Simulation summary

Cu2CdSiS2Se2 [Fmm2, #42]; DSH; calculated minimum vertical band gap: 2.368 eV
K2PtS2 [Immm, #71], +3% biaxial strain in the (010) plane; r2SCAN; calculated minimum vertical band gap: 1.992 eV
In2GaAsSb2 [P-4m2, #115], at 8 GPa; HSE06; calculated minimum vertical band gap: 0.784 eV
Cs2AuBr [P4/mmm, #123]; DD-RSH-CAM; calculated minimum vertical band gap: 3.893 eV
NaLuO2 [P63/mmc, #194], -1% uniaxial strain along [1-100]; r2SCAN+rVV10; calculated minimum vertical band gap: 4.119 eV
Ti2Sn3S7Se3 [P3m1]; revPBE0; calculated minimum vertical band gap: 1.655 eV
chalcopyrite ZnSiN2, at 2.5 GPa; GW (G0W0 from r2SCAN); calculated minimum vertical band gap: 4.973 eV
Ga4Al3P3Sb4 [R3m, #160], +4.5% shear strain between [0001] and [1-100]; HISS; calculated minimum vertical band gap: 0.487 eV; E_strain: 6.422 meV per atom; τ_shear: 1.859 GPa
ordered MgBr0.5I1.5 [Pm, #6], -1.5% uniaxial strain along [010]; DD-r2SCANH; calculated minimum vertical band gap: 5.750 eV
BeZn2S3 [R3m, #160]; DD-PBE0; calculated minimum vertical band gap: 4.183 eV
4H-GaSe, +1% uniaxial strain along [1-100]; GAM; calculated minimum vertical band gap: 1.019 eV; vs experiment: GaSe (P63mc): band gap 3.0 eV (film, 2 layers, 77 K, scanning tunnelling spectroscopy)
Li3VO4 [I-42m, #121]; LDA+U; calculated minimum vertical band gap: 4.287 eV; vs experiment: Li3VO4 (Pmn21): optical gap 3.87 eV (single crystal, UV-visible transmission edge)